How well do first-principles methods describe C18H8N4O2 (P21/c)?

Volume. Calculations give 9.68 Å³/atom with rVV10 and 9.651 Å³/atom with r2SCAN+D3(BJ). In the lab it is 10.16 Å³/atom (296 K, diffraction).